With r2SCAN+rVV10, we obtain for orthorhombic YBiIn$_{2}$S$_{6}$ (Pmn2$_{1}$) a volume of 23.3 Å³ per atom. Calculations on triclinic Ca$_{15}$Sn$_{16}$TeO$_{48}$ (P1) with B3LYP yield a volume of 13.8 Å³ per atom. With r2SCAN+rVV10, we obtain for rhombohedral Ga$_{3}$Al$_{2}$O$_{6}$(AsO$_{4}$) (R$\bar{3}$) a volume of 10.0 Å³ per atom. With r²SCAN, we obtain for tetragonal NiPdGe (P4/nmm) a volume of 13.5 Å³ per atom. With r²SCAN, we obtain for tetragonal Li$_{2}$SnBr$_{6}$ (P4$_{2}$/mnm) a volume of 27.4 Å³ per atom. With r2SCAN+rVV10, we obtain for tetragonal CdBeTe$_{2}$ (P$\bar{4}$m2) a volume of 28.1 Å³ per atom. Calculations on tetragonal In$_{2}$P$_{3}$N$_{7}$ (P$\bar{4}$2$_{1}$m) with r²SCAN yield a volume of 10.8 Å³ per atom. With r²SCAN, we obtain for rhombohedral Ca$_{2}$Sc$_{8}$Pt$_{9}$ (R$\bar{3}$m) a volume of 19.1 Å³ per atom. Calculations on zavaritskite (BiOF) (P4/nmm) with r²SCAN yield a volume of 14.5 Å³ per atom. Experiment gives it a volume of 14.57 Å³/atom (diffraction). With r²SCAN, we obtain for orthorhombic Mg$_{2}$Sc$_{2}$Zr$_{6}$C$_{3}$N$_{7}$ (Pmmm) a volume of 12.0 Å³ per atom. Calculations on hexagonal TlSc$_{3}$Zr$_{2}$N$_{4}$ (P6$_{3}$/mmc) with r²SCAN yield a volume of 13.8 Å³ per atom. Calculations on cubic La$_{2}$NF (Fd$\bar{3}$m) with r²SCAN yield a volume of 18.2 Å³ per atom. With GGA-PBEsol, we obtain for cubic Ta$_{3}$RhGe$_{2}$C (Fd$\bar{3}$m) a volume of 14.1 Å³ per atom. Calculations on KYMgCdSe2S2 (R3m) with r²SCAN yield a volume of 26.8 Å³ per atom. Calculations on monoclinic CsBeSiH$_{5}$ (P2$_{1}$/c) with r²SCAN yield a volume of 18.1 Å³ per atom. Calculations on orthorhombic Co$_{5}$Pt$_{4}$ (Cmcm) with r²SCAN yield a volume of 13.1 Å³ per atom. With r2SCAN+rVV10, we obtain for trigonal Zr$_{5}$SnB$_{8}$Bi (P3m1) a volume of 13.5 Å³ per atom. With r2SCAN+rVV10, we obtain for trigonal Y$_{4}$As$_{2}$Te$_{3}$ (P$\bar{3}$m1) a volume of 29.7 Å³ per atom. Calculations on monoclinic LiZn$_{2}$AlS$_{4}$ (Pc) with r2SCAN+rVV10 yield a volume of 19.4 Å³ per atom. Calculations on monoclinic Li$_{4}$Sr$_{2}$CaGe$_{2}$N$_{6}$ (Cm) with r²SCAN yield a volume of 12.8 Å³ per atom. Calculations on tetragonal AuAl$_{7}$F$_{24}$ (I4/m) with r2SCAN0 yield a volume of 11.8 Å³ per atom. Calculations on tetragonal TlTi$_{8}$Sn$_{7}$F$_{48}$ (P4/mmm) with r²SCAN yield a volume of 19.4 Å³ per atom. With r2SCAN+rVV10, we obtain for monoclinic PdAuBi$_{3}$ (Pm) a volume of 25.4 Å³ per atom. Calculations on orthorhombic CaPdIn$_{2}$ (Cmcm) with r²SCAN yield a volume of 22.7 Å³ per atom.